compound  space group  case  method  remark  result  measured
CGeSi14  P-42m  -  GFN1-xTB (tight binding)  -  incompressibility 94 GPa  -
YCrFe11  Imm2  -  PBE  -  largest on-site spin moment 2.440 μB  -
AgInBi  Imm2  uniaxially strained by +2% along [010], zero transverse strain  PBE+D3(BJ)  -  computed Eg 0.00 eV  -
WMo3S6Se2  Cm  under an applied pressure of 2 GPa  PBE+D3(BJ)  doubtful  CBM effective mass 0.51 m₀  -
NiF2  P42/mnm  lattice fixed to that of MnF2  PBE  -  Hill shear modulus 27.44 GPa; E_VRH 65.87 GPa; largest on-site spin moment 1.690 μB; Poisson's ratio (Hill) 0.200; polycrystalline longitudinal sound velocity 4.314 km s⁻¹  unstrained NiF2 (rutile, P42/mnm): shear modulus 45.9 GPa (300 K, Hill average from single-crystal elastic constants, ultrasonic pulse), ordered moment 1.99 μB (powder, for Ni, neutron diffraction), Poisson's ratio 0.331 (300 K, Hill average from single-crystal elastic constants, ultrasonic pulse), longitudinal speed of sound 6.147 km/s (300 K, isotropic Hill average from single-crystal elastic constants, ultrasonic pulse)
TaSn2Se6  P-3m1  -  LDA  -  V/N 23.2 Å^3/atom  -
half-Heusler ScAuSn  F-43m  +3% uniaxial deformation along [001]  r2SCAN  without LO-TO splitting  ω_max(Γ) 207 1/cm  -
Ba4Ti2PtO10  Cmce  +3% uniaxial deformation along [010]  PBEsol  -  computed Eg 2.05 eV  -
In3Ga2P3As2  R3m  -  PBEsol  doubtful: the gap is so narrow that the bands may be crossed or inverted  computed Eg 0.06 eV  -
ZrWMo2S8  Pmm2  +1% uniaxial deformation along [100]  PBE+D3(BJ)  doubtful: the average over energy may be far from the value at the Fermi level itself, and can even change the other way  DOS within ~0.4 eV of EF 0.302 states/eV per atom  -
Mg4Ag3Au  Im-3m  -2.25% biaxial strain in the (001) plane, other dimensions held  PBEsol  -  DOS within ~0.2 eV of EF 0.282 states/eV per atom; mean in-plane stress σ∥ (positive = tensile) -4.274 GPa  -
InS  -  sheet, +1.5% uniaxial strain in its plane, at right angles to a shortest lattice vector, other dimensions held  LDA  -  CBM depth below vacuum 4.87 eV  -
Tl2Ga2SeTe3  Cmmm  -  PET-OMat-S (machine-learned potential)  -  maximum phonon frequency at Γ (simulation cell) 235.8 1/cm; configurational energy (Fmm2 ordering taken as zero) -0.304 meV per atom  -
ZnO  -  ultrathin sheet  r2SCAN  -  CBM depth below vacuum 3.44 eV  -
zinc-blende CdS  -  +3% (111) biaxial strain, out-of-plane dimension fixed  SevenNet-l3i5 (machine-learned potential)  -  elastic strain energy 17.05 meV per atom; mean in-plane stress σ∥ (positive = tensile) 3.284 GPa  -
PbCdF4  P4/mmm  -1.5% uniaxial deformation along [110]  PW91  -  CBM effective mass 0.50 m₀  -
ZrSnS4  P-4m2  under an applied pressure of 1 GPa  PET-OMat-S (machine-learned potential)  -  V/N 21.8 Å^3/atom  -
PbSiC2  P63mc  -  PET-OMat-S+D3(BJ) (machine-learned potential)  -  softest optical mode frequency at q = 0 (negative if unstable) 57.80 1/cm  -
BaCd2P2  P-3m1  -  PET-OMAD-S (machine-learned potential)  -  V/N 24.8 Å^3/atom  -
cubic SrTiO3  -  -2% uniaxial deformation along [001]  optB88-vdW  -  V/N 12.0 Å^3/atom  unstrained SrTiO3 (Pm-3m): volume 11.85 Å³/atom (diffraction)
Ni4SiGe3  Pmn21  +3% uniaxial deformation along [001]  LDA  doubtful  uniaxial stress (+ tensile, − compressive) 4.032 GPa  -
NiAuSn8  C222  +1% equibiaxial strain in (001)  r2SCAN  -  computed Eg 0.00 eV  -
anatase (TiO2)  -  +2% equibiaxial strain in (001)  r²SCAN+D3(BJ)  without LO-TO splitting  ω_max(Γ) 591 1/cm  unstrained TiO2 (anatase, I41/amd): highest zone-centre phonon 639 cm⁻¹ (powder, Raman)
Mg2Sn  Fm-3m  lattice fixed to that of Mg2Pb  vdW-DF-cx  -  softest optical mode frequency at q = 0 (negative if unstable) 187.4 1/cm  -
MgO2  R-3m  +3.6% shear strain between [1-100] and [0001]  PBEsol  -  elastic strain energy 2.291 meV per atom; shear stress 2.052 GPa  -
TiTaCV  R3m  -  RPBE  doubtful: it includes the strain energy of another functional's geometry  formation energy per atom -0.32 eV per atom  -
NaNO3  R32  +6.75% shear, axes [1-100] and [0001]  PET-MAD-S 1.6 (machine-learned potential)  -  elastic strain energy 1.064 meV per atom; shear stress 0.468 GPa  -
In3As2Sb  P3m1  -  PBEsol  -  ρ 5.619 g/cm3; avg. NN distance rNN 2.665 Å; a-axis length 4.410 Å; c-axis length 10.81 Å; average nearest-neighbor distance at the 4-coordinate In site 2.703 Å  -
Sn2CSiO8  C2  +2% equibiaxial strain in (100)  PBE  doubtful  hole effective mass mh* harmonically averaged over directions 6.407 m₀  -
ReBiO4  Cmcm  -2% uniaxial deformation along [001]  PBE  -  computed Eg 0.00 eV  -
ZrGeTe4  Cmc21  +1.5% shear, axes [100] and [001]  r²SCAN+D3(BJ)  -  computed minimum direct band gap 0.548 eV  -
Zr3Mo3GaSn  R3  under an applied pressure of 9 GPa  PBEsol  -  relative volume variation -4.989 %  -